| Formula | Symmetry | System | Method | Remark | Calculated band gap [eV] | measured |
|---|---|---|---|---|---|---|
| zinc-blende AlAs | F-43m | at 2 GPa | GW (G0W0 from PBE) | - | 1.99 | AlAs (F-43m) at ambient pressure: band gap 2.17 eV (300 K) |
| zinc-blende SiGe | No. 216 | -0.5% biaxial strain in the (001) plane | GW (G0W0 from PBEsol) | - | 0.93 | Si0.5Ge0.5 (alloy, amorphous): optical gap 1.43 eV (film, hydrogenated a-Si,Ge:H, about 50 at.% Ge, magnetron sputtered, Tauc plot) |
| breithauptite (NiSb) | P63/mmc | - | AM05 | - | 0.00 | - |
| PbHgO2 | R-3m | - | DFT-PBEsol | doubtful | 0.95 | - |
| zinc-blende GaP | - | +2.4% biaxial strain in the (001) plane | DFT (LDA) | - | 1.04 | unstrained GaP (zinc blende, F-43m): band gap 2.26 eV (indirect) |
| InPS4 | I-4 | - | HSE06@PBE | - | 3.37 | band gap 3.44 eV |
| Ga2AlN3 | I-4m2 | - | DFT (LDA) | - | 2.55 | Ga2AlN3 (alloy, P63mc): band gap 4.09 eV (film, photoluminescence peak) |
| Li2CaGeO4 | No. 121 | +1.5% biaxial strain in the (001) plane | HSEsol | - | 5.89 | - |
| BaMg4 | No. 139 | - | DFT-PBEsol | - | 0.00 | - |
| wurtzite AlN | - | +2% biaxial strain in the (0001) plane, other dimensions held | GW (G0W0 from PBE) | - | 5.26 | unstrained AlN (wurtzite, P63mc): band gap 6.2 eV (300 K, direct) |
| Ba3MgS4 | No. 221 | - | PBE0@PBE | - | 2.29 | - |
| rhombohedral Al4C3 | - | -0.5% biaxial strain in the (0001) plane | r²SCAN+D4 | - | 1.68 | unstrained Al4C3 (R-3m): band gap 3.0 eV (approximate value) |
| YScN2 | P-4m2 | on the lattice of YGaN2 | PBE0 | - | 3.61 | - |
| wurtzite ZnO | P63mc | at 12 GPa | B3LYP | - | 3.07 | ZnO (hexagonal, P63mc) at ambient pressure: band gap 3.3 eV |
| AsAlNP | No. 25 | on the lattice of GaAlNP | optB88-vdW | - | 0.00 | - |
| B2AlN3 | No. 44 | - | r²SCAN+D4 | - | 3.58 | - |